Simulation summary

We ran PET-OMat-S (machine-learned potential) on CoIn2 [I4/mcm, No. 140] (remark: without LO-TO splitting) and found that its highest phonon wavenumber at q = 0 (without LO–TO splitting) is 217 cm⁻¹.
We ran GGA-PBEsol on bismuth antimonate (BiSbO4) [I41/a, No. 88] (remark: doubtful: the cell is unstable against strain in DFT) and found that its stiffness matrix element C11 is 192.3 GPa, its stiffness matrix element C12 is 151.4 GPa, its stiffness matrix element C13 is 79.33 GPa, its stiffness matrix element C33 is 166.2 GPa and its stiffness matrix element C44 is 22.76 GPa.
When Sc2SiGeO7 [Cm] is calculated with EV93 (remark: doubtful), the harmonic mean of the directional hole effective masses is 3.111 m₀.
We ran HSE on WRu2Cu [Pmmm, No. 47] and found that its bulk modulus B0 is 282 GPa.
We ran HSE on GaScN2 [C2/m, No. 12] and found that its ΔEf is -1.03 eV/atom.
Experiment gives unstrained Zn2SiO4 (R-3) a volume of 12.52 Å³/atom (diffraction). When zinc silicate (Zn2SiO4) [I-42m, No. 121] (-0.5% uniaxial strain along [001]) is calculated with rigid-ion Morse (force field), the mean atomic volume is 12.3 Å³ per atom.
We ran HSEsol on Zr3Li3Cu2 [P-62m, No. 189] and found that its calculated energy gap is 0.00 eV.
When Ta4GeSi7 [P4mm, No. 99] is calculated with HSE12s+SOC, the calculated energy gap is 0.00 eV.